At the HSE06@PBE level, the (0001) surface plane of phenacite-type Ge3N4 (4.6 Å thick film) shows a theoretical E_gap of 1.55 eV.

According to HSE06@PBE, the (010) surface plane of ZrHfO4 (space group Pc, no. 7) (5.0 Å thick film) has a theoretical E_gap of 5.20 eV.

According to PBEsol+D3, the (11-20) surface plane of CuPt-type GaInAs2 (4.2 Å thick film) has a theoretical E_gap of 1.51 eV. Experimentally, Ga0.5In0.5As (alloy) has a band gap of 0.8 eV (polycrystal, 100 K, direct, n = 5e16 to 2.5e18 cm-3, photoconductivity).

According to HSE06@PBE, the (100) surface of SiGe (space group Pmna) (6.0 Å film, hydrogen-capped) has a theoretical E_gap of 2.05 eV. When Si0.5Ge0.5 (alloy, amorphous) is measured, the optical gap is 1.43 eV (film, hydrogenated a-Si,Ge:H, about 50 at.% Ge, magnetron sputtered, Tauc plot).

According to DFT (LDA), 2H-SiC has a theoretical E_gap of 2.14 eV. Measurements on it find a band gap of 3.33 eV (2H, indirect).

According to DFT-HSE06, the (010) surface plane of Ge5SSe2Te2 (space group Cm, no. 8) (8.0 Å thick film) has a theoretical E_gap of 0.90 eV.

According to HSE06@PBE, the (100) surface of Ga3P2As (space group I-4m2) (3.9 Å film) has a theoretical E_gap of 2.50 eV.

At the HSE06@PBE level, 3R-MoSe2 shows a theoretical E_gap of 1.15 eV. Measurements on MoSe2 (3-layer polytype, R3m) find an optical gap of 1.4 eV (nanostructure, 2 layers, 4 K, photoluminescence).

According to DFT (LDA), a two-dimensional crystal of SiS2 (space group P42/nmc, no. 137) (3-layer stack) has a theoretical E_gap of 1.42 eV.

According to DFT (LDA), SnCs2GeBr3Cl3 (space group Pmmm, no. 47) (remark: doubtful: the gap is so narrow that the bands may be crossed or inverted) has a theoretical E_gap of 0.06 eV.

At the DFT (LDA) level, TiHf2S6 (space group C2/m, no. 12) shows a theoretical E_gap of 0.19 eV.

At the DFT-HSE06 level, MgAlInTiN4 (space group P3m1) shows a theoretical E_gap of 1.25 eV.

According to PBE+D3, the (010) surface of BaSeS (space group Cc) (7.4 Å film) has a theoretical E_gap of 0.96 eV.

According to TPSS, AlGaO3 (space group R3m, no. 160) has a theoretical E_gap of 3.11 eV. When AlGaO3 (alloy, R-3c) is measured, the band gap is 6.45 eV (film, XPS energy-loss onset).

According to DFT-r2SCAN, a sheet of HfSn3S8 has a theoretical E_gap of 1.31 eV.

At the HSE06@PBE level, the (100) surface plane of CsCNS (space group Pnma, no. 62) (11.9 Å thick film) shows a theoretical E_gap of 5.14 eV.

According to DFT-r2SCAN, the (010) surface of Ag3CuSn2 (space group Immm) (6.3 Å film) has a theoretical E_gap of 0.00 eV.

At the DFT-PBE level, the (110) surface plane of NiNbSi (space group F-43m, no. 216) (3.9 Å thick film) shows a theoretical E_gap of 0.00 eV.

According to DFT-PBE, Zn5SSe2Te2 (space group R3m, no. 160) has a theoretical E_gap of 0.39 eV.

At the DFT-PBEsol level, a sheet of HfPt3S3Te2Se3 shows a theoretical E_gap of 0.23 eV.

At the PBE0@PBE level, Hf2SnZrBa4O12 (space group I4/mmm, no. 139) shows a theoretical E_gap of 6.26 eV.

According to DFT-PBE, In2SbBi (space group R3m, no. 160) has a theoretical E_gap of 0.00 eV.

At the DFT-PBE level, the (001) surface plane of scheelite-type ReAgO4 (5.8 Å thick film) shows a theoretical E_gap of 2.47 eV.

At the PBEsol+D3(BJ) level, the (010) surface of SnSi2CGe2 (space group Cm) (7.4 Å film) shows a theoretical E_gap of 0.26 eV.